Computed values

CrB-type niobium monoboride, +4.5% biaxial strain in the (010) plane | HSE06 hybrid DFT | lowest optical phonon at the zone centre (negative if imaginary): 180.7 cm⁻¹
NaCaAsO4 (I-4) | r2SCAN meta-GGA | lowest optical phonon at the zone centre (negative if imaginary): 107.8 cm⁻¹ | mean electronic relative permittivity: 2.403 | long-wavelength refractive index (mean over directions): 1.550 | birefringence (extraordinary less ordinary index): 0.061
trigonal Sr3Hg2Mg2P4 (P-3m1, no. 164) | HSE06 hybrid DFT | lowest optical phonon at the zone centre (negative if imaginary): 42.50 cm⁻¹
CaP2O6 (C2/m) | r2SCAN meta-GGA | lowest optical phonon at the zone centre (negative if imaginary): -495.6 cm⁻¹ | mean electronic relative permittivity: 2.631 | long-wavelength refractive index (mean over directions): 1.622; vs measured: CaP2O6 (amorphous): refractive index 1.542 (at 589 nm)
cubic Co3Si (Pm-3m, no. 221), -0.75% biaxial strain in the (111) plane | SevenNet-l3i5 (machine-learned potential) | lowest optical phonon at the zone centre (negative if imaginary): 166.2 cm⁻¹
orthorhombic diantimony pentoxide (Fdd2, no. 43), +2% biaxial strain in the (001) plane, other dimensions held | r2SCAN meta-GGA | lowest optical phonon at the zone centre (negative if imaginary): 79.02 cm⁻¹ | mean electronic relative permittivity: 3.978 | long-wavelength refractive index (mean over directions): 1.994; vs measured: unstrained Sb2O5 (phase not stated): refractive index 2 (mean index)
SrCu2O2 (I41/amd), +1% uniaxial strain along [001] | r2SCAN meta-GGA | lowest optical phonon at the zone centre (negative if imaginary): 56.97 cm⁻¹ | mean electronic relative permittivity: 5.535 | long-wavelength refractive index (mean over directions): 2.353 | birefringence (extraordinary less ordinary index): -0.078
chalcopyrite zinc silicon arsenide, at 1.5 GPa | DFT (PBEsol) | lowest optical phonon at the zone centre (negative if imaginary): 67.95 cm⁻¹ | mean lattice thermal conductivity at 300 K: 20.51 W/(m K) | lattice thermal conductivity across the c axis at 300 K: 20.86 W/(m K) | lattice thermal conductivity along the c axis at 300 K: 19.80 W/(m K) | mean lattice thermal conductivity at 300 K with a single isotope of each element: 21.18 W/(m K); vs measured: ZnSiAs2 (I-42d) at ambient pressure: thermal conductivity 14 W/(m K) (300 K), thermal conductivity 14 W/(m K) (298 K)
monoclinic PbSi3 (C2/m, no. 12) | PET-OMat-S (machine-learned potential) | lowest optical phonon at the zone centre (negative if imaginary): 31.73 cm⁻¹
rhombohedral In4Ga3P3As4 (R3m, no. 160), +3% uniaxial strain along [0001], other dimensions held | r2SCAN meta-GGA | lowest optical phonon at the zone centre (negative if imaginary): 30.91 cm⁻¹
tetragonal ScSnTe (P4/nmm, no. 129), -1% biaxial strain in the (001) plane | r2SCAN meta-GGA | lowest optical phonon at the zone centre (negative if imaginary): 31.11 cm⁻¹
cubic MgNiCuZn (F-43m, no. 216), at 2.5 GPa | DFT-LDA | lowest optical phonon at the zone centre (negative if imaginary): 165.9 cm⁻¹
PtS (P42/mmc), -1.5% uniaxial strain along [100] | r2SCAN meta-GGA | lowest optical phonon at the zone centre (negative if imaginary): 108.5 cm⁻¹
Zn8S6TeSe (Pm) | MACE-MPA-0 (machine-learned potential) | lowest optical phonon at the zone centre (negative if imaginary): 60.15 cm⁻¹
trigonal SrSnV2O8 (P-3m1, no. 164) | r2SCAN meta-GGA | lowest optical phonon at the zone centre (negative if imaginary): -44.72 cm⁻¹ | mean electronic relative permittivity: 3.434 | long-wavelength refractive index (mean over directions): 1.853 | birefringence (extraordinary less ordinary index): -0.064
orthorhombic Nb11Os (Immm, no. 71), at 6 GPa | DFT (PBEsol) | lowest optical phonon at the zone centre (negative if imaginary): 119.2 cm⁻¹
cubic MgLaCu2 (Fm-3m, no. 225), +3.6% biaxial strain in the (111) plane, other dimensions held | PET-OMAD-S (machine-learned potential) | lowest optical phonon at the zone centre (negative if imaginary): 47.32 cm⁻¹
CuZn2Ga (Pmm2) | HSE06 hybrid DFT | lowest optical phonon at the zone centre (negative if imaginary): 75.33 cm⁻¹
GaAg3 (Pm-3m) | PET-MAD-S 1.6 (machine-learned potential) | lowest optical phonon at the zone centre (negative if imaginary): 88.63 cm⁻¹
tetragonal HfPd6Zn (P4/mmm, no. 123), +1.5% biaxial strain in the (001) plane | DFT (PBEsol) | lowest optical phonon at the zone centre (negative if imaginary): 105.4 cm⁻¹
C40 vanadium disilicide (P6222, no. 180), +0.75% shear strain between [11-20] and [1-100] | SevenNet-l3i5 (machine-learned potential) | lowest optical phonon at the zone centre (negative if imaginary): 122.0 cm⁻¹
tetragonal Au2Cu3 (I4/mmm, no. 139), at 6 GPa | r2SCAN meta-GGA | lowest optical phonon at the zone centre (negative if imaginary): 85.66 cm⁻¹
tetragonal TiAu4 (I4/m, no. 87), +0.75% uniaxial strain along [100] | EAM (force field) | lowest optical phonon at the zone centre (negative if imaginary): 70.82 cm⁻¹
trigonal InGeSbS (P3m1, no. 156) | PET-OMAD-S+D3(BJ) (machine-learned potential) | lowest optical phonon at the zone centre (negative if imaginary): 40.62 cm⁻¹
monoclinic Be2HgZnSe4 (Cm, no. 8), +1.8% shear strain between [100] and [010] | DFT (PBEsol) | lowest optical phonon at the zone centre (negative if imaginary): 27.59 cm⁻¹
trigonal In2Al2AsBi3 (P3m1, no. 156) | PBEsol+SOC | lowest optical phonon at the zone centre (negative if imaginary): 20.67 cm⁻¹
Ta2Co (I4/mcm), -2% biaxial strain in the (001) plane | DFT (PBEsol) | lowest optical phonon at the zone centre (negative if imaginary): 109.9 cm⁻¹
orthorhombic Ba3CdO4 (Cmmm, no. 65) | r²SCAN+D3(BJ) | lowest optical phonon at the zone centre (negative if imaginary): -118.9 cm⁻¹ | mean electronic relative permittivity: 4.308 | long-wavelength refractive index (mean over directions): 2.076
orthorhombic cobalt monoboride (Pnma, no. 62), +1.6% biaxial strain in the (001) plane, other dimensions held | HSE06 hybrid DFT | lowest optical phonon at the zone centre (negative if imaginary): 175.9 cm⁻¹
BaSr2CaSe4 (Cmmm), +1.5% biaxial strain in the (010) plane, other dimensions held | r2SCAN meta-GGA | lowest optical phonon at the zone centre (negative if imaginary): 64.77 cm⁻¹ | mean electronic relative permittivity: 4.784 | long-wavelength refractive index (mean over directions): 2.187
tetragonal AgSc2AsSe2 (I-4m2, no. 119), +1% uniaxial strain along [100] | r2SCAN meta-GGA | lowest optical phonon at the zone centre (negative if imaginary): 29.16 cm⁻¹ | mean electronic relative permittivity: 6.878 | long-wavelength refractive index (mean over directions): 2.623
tetragonal Cs3KS2 (P-4m2, no. 115) | r2SCAN meta-GGA | lowest optical phonon at the zone centre (negative if imaginary): 37.92 cm⁻¹ | mean lattice thermal conductivity at 300 K: 0.610 W/(m K) | lattice thermal conductivity across the c axis at 300 K: 0.631 W/(m K) | lattice thermal conductivity along the c axis at 300 K: 0.567 W/(m K) | mean lattice thermal conductivity at 300 K with a single isotope of each element: 0.610 W/(m K)